First-principles data

Q: What does DFT (PBEsol) give for CsCl-type PdLi in Pm-3m?
A: The lattice parameter along the a axis is 2.955 angstrom, the mass per unit volume is 7.293 g/cm3 and the average nearest-neighbor distance ⟨d$_{NN}$⟩ is 2.559 angstrom.
When PdLi (Pm-3m) is measured, a = 2.977 Å (diffraction).

Q: What does DFT (PBEsol) give for ordered Mg$_{0.5}$Cd$_{0.25}$Zn$_{0.25}$O in P4/mmm, No. 123 (+2% biaxial strain in the (110) plane) (remark: without LO-TO splitting)?
A: The ω$_{max}$(Γ) is 547 cm⁻¹.

Task: estimate the PET-OMat-S (machine-learned potential) result for In$_{2}$HfWO$_{7}$ in Cm, No. 8.
Answer: lowest zone-center optical phonon frequency (negative if imaginary) 61.39 cm⁻¹

Q: What does DFT (PBEsol) give for ε-Fe?
A: The mass per unit volume is 9.469 g/cm3, the average nearest-neighbor distance ⟨d$_{NN}$⟩ is 2.376 angstrom, the lattice parameter along the a axis is 2.428 angstrom, the cell parameter along the c axis is 3.836 angstrom and the mean distance between the iron site and the 12 closest atoms is 2.402 angstrom.
Experiment gives Fe (native iron, cubic, Im-3m) a density of 7.88 g/cm³.

Q: What does r2SCAN+D3(BJ) give for LiHgP in F$\bar{4}$3m, No. 216 (+1% biaxial strain in the (111) plane)?
A: The cell volume per atom is 18.9 Å³/atom.

Q: What does HSE06@PBE give for beta-quartz GeO$_{2}$?
A: The calculated band gap is 5.19 eV.
When GeO2 (rutile, P42/mnm) is measured, the band gap is 4.68 eV.

Task: estimate the DFT (PBE) result for LiCuPO$_{4}$ in R$\bar{3}$, No. 148 (remark: not the ground state).
Answer: magnetic moment 0.00 Bohr magnetons per atom

Q: What does DFT (PBEsol) give for a free-standing 2D crystal of SnCdSe$_{2}$?
A: The hole effective mass (harmonic mean over directions) is 0.669 m_0.

Task: estimate the DFT (PBE) result for CuGaS$_{2}$ in P3m1, No. 156 (-2% biaxial strain in the (10-10) plane).
Answer: ΔE vs. the undeformed cell 5.980 meV/atom and average in-plane normal stress (+ tensile, − compressive) -2.507 GPa

Task: estimate the r2SCAN meta-GGA result for F6 Rb2 Th1 in No. 189.
Answer: lowest zone-center optical phonon frequency (negative if imaginary) 52.80 cm⁻¹, average high-frequency dielectric constant 2.289, n$_{∞}$ (orientational average) 1.513 and birefringence (n$_{e}$ − n$_{o}$) 0.030

Q: What does LAK give for Ga$_{2}$Al$_{5}$P$_{2}$As$_{5}$ in R3m, No. 160?
A: The calculated direct gap E$_{g}$,dir is 1.991 eV.

Task: estimate the DFT (PBE) result for ZrSi$_{3}$O$_{8}$ in R3m, No. 160 (on the lattice of GeSi3O8) (remark: doubtful).
Answer: hole effective mass (harmonic mean over directions) 1.742 m_0